Calculations on rock-salt LaS (space group Fm-3m) with SevenNet-l3i5 (machine-learned potential) yield a bulk elastic modulus of 83 GPa. Measurements on it find a bulk modulus of 83 GPa (fcc).
With PET-OMat-S (machine-learned potential), we obtain for AlB2-type niobium diboride a bulk elastic modulus of 263 GPa.
Calculations on ZnSnO3 (space group C2/m) with MACE-MPA-0 (machine-learned potential) yield a bulk elastic modulus of 112 GPa.
With optB86b-vdW, we obtain for Ni (space group Fm-3m) a bulk elastic modulus of 211 GPa. As measured, it has a bulk modulus of 186 GPa (isothermal).
With PET-OMat-S (machine-learned potential), we obtain for cobalt nickel boride (CoNi$_3$B$_2$) (space group No. 42) a bulk elastic modulus of 257 GPa.
Calculations on zinc germanium dinitride (space group No. 187) with PET-OMAD-S (machine-learned potential) yield a bulk elastic modulus of 170 GPa.
Calculations on HfTiNbVN$_4$ (space group No. 10) with PET-OMat-S (machine-learned potential) yield a bulk elastic modulus of 257 GPa.
Calculations on wurtzite gallium(III) phosphide (space group No. 186) with AM05 yield a bulk elastic modulus of 83 GPa. Experiment gives GaP (F-43m) a bulk modulus of 88 GPa (293 K).
Calculations on cubic lanthanum dihydride with PET-OMat-S (machine-learned potential) yield a bulk elastic modulus of 62 GPa. In the lab, it shows a bulk modulus of 66.7 GPa (at room temperature, by high-pressure x-ray diffraction).
With SevenNet-0+D3(BJ) (machine-learned potential), we obtain for In$_5$PAs$_4$ (space group No. 160) a bulk elastic modulus of 54 GPa.
With r²SCAN, we obtain for SnGe (space group P63mc) a bulk elastic modulus of 55 GPa.
Calculations on In$_2$Ga$_2$SbAs$_3$ (space group No. 6) with PBEsol yield a bulk elastic modulus of 57 GPa.
Calculations on indium scandium nitride (InScN$_2$) (space group No. 12) with PET-OMat-S (machine-learned potential) yield a bulk elastic modulus of 178 GPa.
Calculations on Pt$_3$Ni$_3$Pb$_2$ intermetallic (space group No. 115) with PET-OMat-S (machine-learned potential) yield a bulk elastic modulus of 155 GPa.
Calculations on In4Al2As3Sb3 (space group P3m1) with PBEsol yield a bulk elastic modulus of 52 GPa.
Calculations on gallium aluminum phosphide (GaAl$_2$P$_3$) (space group No. 156) with GFN1-xTB (tight binding) yield a bulk elastic modulus of 66 GPa.